compound & symmetry & method & volume [Å³ per atom] & experiment \\
\hline
W$_{2}$MoO$_{9}$ & No. 164 & PET-OMAD-S (machine-learned potential) & 13.7 & - \\
Cs$_{4}$NCl & No. 215 & MACE-MPA-0 (machine-learned potential) & 60.2 & - \\
AlB$_{3}$N$_{2}$As$_{2}$ & No. 44 & r2SCAN meta-GGA & 15.6 & - \\
Fe$_{2}$B & No. 140 & DFT-LDA & 8.2 & volume = 9.24 Å³/atom (diffraction) \\
BaSrPb2O6 & Imm2 & GGA-PBEsol & 15.3 & - \\
ordered W$_{0.5}$Mo$_{1.5}$N & No. 44 & GGA-PBE & 12.2 & - \\
IrPtGe$_{2}$ & No. 31 & PET-MAD-S 1.6 (machine-learned potential) & 16.1 & - \\
In2AlP2Sb & Imm2 & GGA-PBEsol & 26.5 & - \\
ordered HgS$_{0.5}$Se$_{0.5}$ & No. 156 & PET-OMAD-S (machine-learned potential) & 27.0 & - \\
InVC$_{2}$ & No. 160 & PET-OMat-S (machine-learned potential) & 14.1 & - \\
BaSrZrTiO$_{6}$ & No. 216 & WC & 13.2 & - \\
HfGeSi4N8 & I-4 & GGA-PBEsol & 10.8 & - \\
Hf$_{2}$CN & No. 12 & SevenNet-l3i5 (machine-learned potential) & 12.2 & - \\
ordered W$_{0.4}$Mo$_{0.6}$ & No. 69 & PET-OMat-S (machine-learned potential) & 15.9 & - \\
In2Ga4PSb5 & Pm & GGA-PBE & 30.4 & - \\
KNbS$_{3}$ & No. 160 & GGA-PBE & 24.2 & - \\
ScAlB$_{2}$N$_{4}$ & No. 6 & r2SCAN meta-GGA & 8.8 & - \\
GeSi2N4 & P21/m & GGA-PBEsol & 11.1 & - \\
RuNbO4 & F222 & GGA-PBEsol & 11.7 & - \\
ferroelectric LiNbO3 & R3c & GGA-PBEsol & 10.6 & volume = 10.62 Å³/atom (293 K, diffraction) \\
Cu3Ni3SeS5 & P3m1 & r2SCAN meta-GGA & 16.1 & - \\
Al2AsSb & R3m & PET-OMAD-S (machine-learned potential) & 25.9 & - \\
SnPbF4 & P4/mmm & PET-MAD-S 1.6 (machine-learned potential) & 16.8 & - \\
thortveitite-type In$_{2}$Si$_{2}$O$_{7}$ & - & SevenNet-l3i5 (machine-learned potential) & 12.4 & volume = 11.89 Å³/atom (300 K, diffraction) \\
zinc-blende Si$_{0.5}$Ge$_{0.5}$ & - & GGA-PBEsol & 21.4 & - \\
Li$_{2}$SrPbN$_{2}$ & No. 69 & vdW-DF-C09 & 17.6 & - \\
Bi2Sb2SeTe5 & Cm & SevenNet-l3i5+D3(BJ) (machine-learned potential) & 31.8 & - \\
Mg$_{8}$SnSi$_{2}$Ge & No. 139 & optB88-vdW & 22.9 & - \\
W$_{7}$Ta & No. 115 & GGA-PBEsol & 16.1 & - \\
Th$_{2}$CoAu$_{3}$ & No. 187 & r2SCAN meta-GGA & 22.2 & - \\
Li$_{2}$AuP & No. 194 & r2SCAN+SOC & 15.2 & - \\
Ca$_{4}$Sb$_{2}$Se & No. 187 & GGA-PBEsol & 34.0 & - \\